DFT results

When Ag3Rb3As2 [R-3m] is calculated with r2SCAN+rVV10, the calculated band gap is 1.53 eV.

We ran r2SCAN on Zr4MgO9 [C2/m] and found that its density is 5.36 g/cm³, its energy above competing phases is 64 meV/atom and its cohesive energy is 7.14 eV/atom.

In the lab, Th3N4 (R-3m) shows a band gap of 1.7 eV. We ran DD-r2SCANH with spin-orbit coupling on thorium(IV) nitride [R-3m] and found that its calculated band gap is 2.46 eV.

We ran r2SCANh on In2Ca3O6 [Pmc21] and found that its calculated least direct gap is 3.72 eV, its calculated band gap with spin-orbit coupling is 3.72 eV, its density is 5.11 g/cm³ and its energy above competing phases is 32 meV/atom.

We ran r2SCAN on Au5V [Cmmm] and found that its bulk modulus is 147 GPa.

When chalcopyrite magnesium germanium arsenide is calculated with derived from AMSET without the carriers' screening of phonons (r2SCAN's bands fitted to HSE06's, with spin-orbit coupling), and from the phonons' Boltzmann equation (r2SCAN+rVV10), the peak figure of merit with electrons at 300 K for the calculated lattice is 0.0152.

Experiment gives PbBiO2I (tetragonal Sillen X, I4/mmm) a bulk modulus of 43 GPa (powder, 300 K, high-pressure synchrotron XRD). When lead bismuth oxyiodide [I4mm] is calculated with r2SCAN, the bulk modulus is 47 GPa.

We ran HSE06 on ZnCd2S3 [Cmc21] and found that its calculated band gap is 2.50 eV.